Computed values

Compound & Space group & System & Method & Remark & Result & lab value \\
\hline
TiVAl2 & I4/mmm & - & rev-vdW-DF2 & - & electronic density of states near the Fermi level (within about 0.4 eV) 0.731 states/eV per atom & - \\
Ca4 La1 Se5 & I4/mmm & neutral selenium monovacancy (V$_{\mathrm{Se}}$) (next to 6 Ca), simulation box of 30 atoms & DFT (PBEsol) & - & electronic density of states near the Fermi level (within about 0.4 eV) 0.268 states/eV per atom & - \\
Au1 Pd5 Sr8 & I$\bar{4}$ & neutral strontium monovacancy (V$_{\mathrm{Sr}}$) (next to 3 Pd), simulation box of 28 atoms & r2SCAN meta-GGA & - & electronic density of states near the Fermi level (within about 0.4 eV) 0.421 states/eV per atom & - \\
As2 S1 Ti5 & Pbam & oxygen-on-sulfur substitution (O$_{\mathrm{S}}$), substituted fraction x = 1/4 & BEEF-vdW & doubtful: it includes the strain energy of another functional's geometry & energy of substitution -1.8 eV & - \\
Na1 Si6 & Cmcm & - & MACE-MPA-0 (machine-learned potential) & doubtful: it relaxed to a cell whose proportions differ from the given one's by over 8% & V/N 19 Å³ per atom & - \\
(110) fluorite-type RaF$_2$ surface & - & film thickness 9.0 Å & r2SCAN meta-GGA & - & calculated electronic band gap 6.0 eV & - \\
Al4 Ca2 Cu1 Pd1 & Amm2 & neutral aluminum monovacancy (V$_{\mathrm{Al}}$) (12-fold site), simulation box of 32 atoms & SOGGA11 & - & electronic density of states near the Fermi level (within about 0.4 eV) 0.438 states/eV per atom & - \\
PdNi3B2 & Fmm2 & neutral Pd-on-Ni antisite (site 2 of 2), 36-atom cell & r2SCAN meta-GGA & - & electronic density of states near the Fermi level (within about 0.4 eV) 0.545 states/eV per atom & - \\
ilmenite-type CaSnO$_3$ & - & titanium-on-tin substitution (Ti$_{\mathrm{Sn}}$), substituted fraction x = 1/8 & HSE06 hybrid DFT & - & calculated largest energy gap near the Fermi level 4.927 eV; calculated E$_{gap}$ (HOMO-LUMO) 4.927 eV & undoped CaSnO3 (R-3): band gap = 4.4 eV (powder, optical absorption) \\
Ca3Pd2Sn3 & C2/m & - & HSE12s & - & calculated electronic band gap 0.0 eV & - \\
CsLiCdO2 & C2/m & neutral Cd vacancy, 30-atom cell & r2SCAN meta-GGA & - & average displacement of first-nearest-neighbor atoms away from the defect site 0.227 angstrom; largest host-atom relaxation distance 0.464 angstrom & - \\
Ag2AlF5 & - & (010) film, about 14 Å thick (on the ordered crystal's own axes) & HSE06 hybrid DFT & - & CBM depth below vacuum 5.3 eV & - \\
Rh3 V2 & Immm & - & HSEsol & - & calculated electronic band gap 0.0 eV & - \\
As5 In8 P3 & Cm & - & HSE06 hybrid DFT & - & calculated largest energy gap near the Fermi level 0.712 eV; calculated E$_{gap}$ (HOMO-LUMO) 0.712 eV & - \\
Ag4 Au2 In3 Sn1 & Amm2 & - & HSE06 hybrid DFT & doubtful: it includes the strain energy of another functional's geometry & E$_f$ 0.0 eV per atom & - \\
Ir4 La1 Se8 & R$\bar{3}$m & chlorine-on-selenium substitution (Cl$_{\mathrm{Se}}$) (site 1 of 2), substituted fraction x = 1/16 & PET-OMAD-S (machine-learned potential) & - & energy of substitution -0.3 eV & - \\